Computed values

crystal; symmetry; system; theory; remark; result; measured
BaAg2GeS4; No. 23; -; r2SCAN+rVV10; -; "mass density 4.93 g/cm³; decomposition energy (negative if stable) -33 meV per atom; atomisation energy per atom 4.05 eV/atom"; BaAg2GeS4 (tetragonal, I-42m): density 4.93 g/cm³ (calculated from X-ray cell)
In2Ga; No. 140; (332) face; r2SCAN+rVV10; -; surface energy σ 0.57 J m⁻²; -
GeSiTe3; No. 162; -; HSE06; -; net magnetization 0.00 μB per atom; -
low-temperature Li3AsO4; -; temperature: 300, mass of: Li, mass: 39.0; Boltzmann equation in r2SCAN, with Li's mass set to 39; -; "directionally averaged κ_L at 300 K from the r2SCAN phonon BTE with one element's mass altered 10.44 W/mK; lattice thermal conductivity along the most conductive direction at 300 K (BTE, r2SCAN, atomic mass of one element changed) 12.44 W/mK; r2SCAN BTE phonon thermal conductivity κ_ph in the direction of poorest heat conduction at 300 K, with one element assigned a different mass 8.89 W/mK; κ_L,max/κ_L,min at 300 K (r²SCAN, BTE, mass of one element modified) 1.40; direction-averaged κ_L at 300 K without isotope scattering (r2SCAN phonon BTE, modified atomic mass for one element) 10.73 W/mK; mean relative phonon linewidth at 300 K (BTE, r2SCAN, one element's mass changed) 1.99 %"; -
TlSb; No. 12; (100) face; r2SCAN; -; vacuum work function 3.56 eV; -
Ca6TiO8; No. 225; -; r2SCAN; -; "high-frequency dielectric constant 3.58; min. optical phonon freq. (Γ point) 131 cm-1; ω_max(Γ) with LO–TO splitting 614 cm-1"; -
SiTe; R3m; -; HSE06; -; theoretical minimum direct energy gap 0.54 eV; -
orthorhombic LaInO3; -; -; r2SCAN; -; "mass density 7.12 g/cm³; decomposition energy (negative if stable) -31 meV per atom; atomisation energy per atom 5.77 eV/atom"; -
Mg7Zn2; No. 12; no spin; r2SCAN; -; formation energy -0.01 eV/atom; -
orthorhombic SiAs2; -; -; an optimally tuned hybrid (PBE-based); -; "short-range HFX fraction α_SR (tuned) 27.0 %; Wannier function spread (tuning orbital) 4.17 Å²"; -
α-SrSiO3; -; -; r2SCANh; -; "theoretical minimum direct energy gap 6.27 eV; mass density 3.67 g/cm³; decomposition energy (negative if stable) -58 meV per atom"; density 3.65 g/cm³ (monoclinic)
Zr2ZnN; No. 194; -; PBEsol; -; formation energy -1.06 eV/atom; -
La4Zn2O; No. 139; (116) face; r2SCAN; -; surface energy σ 0.94 J m⁻²; -
Mg6SeS5; No. 12; temperature: 300, grain: 20, mass of: Se, mass: 32.1; Boltzmann equation in r2SCAN, with Se's mass set to 32.1; -; "r2SCAN BTE 4ph share of heat-carrying phonon scattering at T = 300 K with mass substitution on one element 15.4 %; Λ_50 at 300 K (phonon BTE, r2SCAN, mass of one element changed) 24.3 nm; lattice thermal conductivity along the a axis at 300 K from the Boltzmann transport equation in r2SCAN with the atomic mass of one element changed 9.84 W/mK; phonon thermal conductivity along the b axis at T = 300 K from r²SCAN Boltzmann transport calculations with the mass of one atomic species modified 9.02 W/mK; c-axis lattice thermal conductivity at 300 K from the Boltzmann transport equation in r2SCAN with the atomic mass of one element altered 9.92 W/mK; mean LTC at 300 K and 20 nm grain size from BTE calculations with the r2SCAN meta-GGA after changing one element's atomic mass 4.69 W/mK"; -
HfTiSi4; Amm2; -; r2SCAN; -; bulk elastic modulus 135 GPa; -
Cu2Ga2Te3Se; No. 5; -; Boltzmann equation in r2SCAN+rVV10; -; "wave-like tunneling fraction of the lattice thermal conductivity at 300 K from the Boltzmann transport equation with r2SCAN 0.82 %; lattice thermal conductivity anisotropy ratio κ_max/κ_min at 300 K (BTE, r2SCAN) 1.06; κ_lat along the lowest-conductivity axis (T = 300 K, BTE, r²SCAN) 9.77 W/mK; average frequency-normalised phonon linewidth at 300 K (Boltzmann transport, r2SCAN) 1.30 %; mean phonon thermal conductivity κ_ph at 300 K calculated using r2SCAN with van der Waals corrections 9.99 W/mK"; -
ThNF; No. 166; -; r2SCAN; -; "mass density 9.34 g/cm³; decomposition energy (negative if stable) -122 meV per atom; atomisation energy per atom 6.98 eV/atom"; -
cubic pyrochlore Y2Ge2O7; -; -; r2SCAN; -; theoretical E_P at the smallest direct gap 0.00 eV; -
Sc2Ge2O7; No. 11; -; r2SCAN; -; "shear modulus G 62 GPa; E 157 GPa"; -
B2 IrAl; Pm-3m; (110) surface; r2SCAN; -; vacuum work function 5.10 eV; -
YCu2ScTe4; P2/m; -; r2SCAN+rVV10; -; bulk elastic modulus 50 GPa; -
HfN; No. 194; -; r2SCAN, for the best-conducting or the mean polarisation; above a zero of ε1 at 0.40 eV that is too damped to count; first plasmon energy E_p (best-conducting or mean polarisation) 3.31 eV; -
SrSb; No. 189; -; r2SCAN; -; "Λ at κ_cum/κ_L = 0.5 (r2SCAN phonon BTE, 300 K) 26.1 nm; four-phonon scattering fraction for heat-carrying modes at 300 K from the Boltzmann transport equation with r2SCAN 6.4 %"; -
RaSnO3; No. 166; -; r2SCAN; -; "shear modulus G 47 GPa; E 122 GPa"; -
GaCrO3; No. 12; element: Ga; harmonic phonons in HSE06 (as a correction to r2SCAN's, with PBEsol+U's Born charges); -; "HSE06 rms displacement of Ga along one axis at 0 K 0.0353 Å; HSE06 rms displacement of Ga along one axis at 298 K 0.061 Å"; -
Zn2GeO4; No. 62; -; Boltzmann equation in the hybrid HSE06; -; "ratio of coherences' conductivity κ_C to total lattice thermal conductivity at 300 K (Boltzmann equation, HSE06) 1.78 %; ratio of κ_L along the most conductive direction to that along the least conductive at 300 K (Boltzmann transport, HSE06) 1.43; phonon thermal conductivity κ_ph in the direction where it is lowest, from the Boltzmann equation with HSE06 at 300 K 10.19 W/mK; mode-averaged relative phonon linewidth ⟨Γ/ω⟩ (HSE06 + BTE, 300 K) 1.27 %; orientation-averaged phonon thermal conductivity at 300 K calculated with the HSE06 hybrid functional 12.7 W/mK"; -
BiAsTe3; P21/m; -; optB86b-vdW; -; cell volume per atom 32.7 Å³/atom; -
CuBe2GaS4; I-4; temperature: 300; r2SCAN; -; "maximum directional lattice thermal conductivity at 300 K from the Boltzmann transport equation with r2SCAN 16.23 W/mK; r2SCAN-BTE orientationally averaged lattice thermal conductivity at 300 K in the isotopically pure limit 16.41 W/mK; four-phonon scattering fraction for heat-carrying modes at 300 K from the Boltzmann transport equation with r2SCAN 9.0 %; Λ at κ_cum/κ_L = 0.5 (r2SCAN phonon BTE, 300 K) 268.2 nm; aa component of the lattice thermal conductivity tensor at 300 K (BTE with r2SCAN force constants) 16.23 W/mK; lattice contribution to the thermal conductivity along b at 300 K (Boltzmann transport, r2SCAN meta-GGA) 16.23 W/mK"; -
MgBeSn2P4; No. 82; (123) face; r2SCAN; may be polar; surface energy σ 0.98 J m⁻²; -
La3SbO3; No. 12; -; HSE06, on the structure from r2SCANh, of the electrons alone, at long wavelengths; -; "n (HSE06) 2.717; HSE06 birefringence 0.553"; -
Ag2CdSiS4; No. 121; -; r2SCANh; -; "theoretical minimum direct energy gap 2.22 eV; theoretical fundamental gap including spin–orbit effects 2.06 eV; mass density 4.52 g/cm³; decomposition energy (negative if stable) 15 meV per atom"; Ag2CdSiS4 (Pmn21): band gap 2.56 eV (powder, diffuse reflectance)
KCuZrTe3; No. 63; (010) face; r2SCAN; -; vacuum work function 1.97 eV; -